First-principles data

PBEsol run on cubic Sc₁₆GaGe₇Se₃₂ (P-43m, #215) finished: bulk modulus = 55 GPa
r²SCAN run on tetragonal Ag₂HgSiSe₄ (I-42m, #121), (001)-oriented surface (remark: may be polar) finished: surface energy = 0.90 J/m2
r2SCAN+rVV10 run on tetragonal Sr₂Cu₂CoO₂S₂ (I4/mmm, #139) finished: mean electron effective mass = 0.91 m_e
r²SCAN run on triclinic Ag₁₆In₈Al₈OSe₃₁ (P1, #1) finished: net magnetic moment = 0.00 μB/atom
r²SCAN run on trigonal calcium zinc arsenide CaZn₂As₂ (P-3m1, #164), (20-21)-oriented surface finished: surface energy = 0.65 J/m2
r2SCAN+rVV10 run on monoclinic manganese aluminum chloride MnAlCl₆ (C2, #5), (10-1)-oriented surface finished: surface energy = 0.23 J/m2
HSE06 run on triclinic strontium germanate (P-1, #2) finished: calculated band gap = 5.18 eV; vs observed: SrGeO3 (cubic perovskite, Pm-3m): band gap 2.7 eV
HSE06 run on tetragonal ordered Mg₀.₅Zn₀.₅SnAs₂ (I-4, #82) finished: calculated band gap = 0.98 eV
r²SCAN run on tetragonal copper mercury indium sulfide CuHg₂InS₄ (I-4, #82) finished: volume = 23.5 Å³/atom
r²SCAN run on TiRh5 (P4/mmm) finished: density = 11.21 g/cm³, energy above competing phases = 16 meV/atom, cohesive energy = 5.76 eV/atom, states at Fermi level = 0.89 per eV per atom
r²SCAN run on CaNiGe (P4/nmm) finished: bulk modulus = 66 GPa
r2SCAN+rVV10 run on orthorhombic rubidium tin arsenide Rb₂SnAs₂ (Ibam, #72) finished: formation energy = -0.55 eV/atom
r²SCAN run on cubic intermetallic Fe₇Au (Im-3m, #229) finished: density = 9.63 g/cm³, energy above competing phases = 76 meV/atom, cohesive energy = 4.43 eV/atom, states at Fermi level = 0.64 per eV per atom
RPA, on RPBE's structures run on tetragonal intermetallic ZrIn (P4/mmm, #123), (101)-oriented surface, sites: 1 finished: adsorption energy of H in the RPA = -0.68 eV
r2SCAN+rVV10 run on RbBiO2 (C2/c) finished: formation energy = -1.51 eV/atom
r²SCAN run on orthorhombic neodymium nickel silicide NdNi₂Si (Cmcm, #63) finished: shear modulus = 42 GPa, Young's modulus = 113 GPa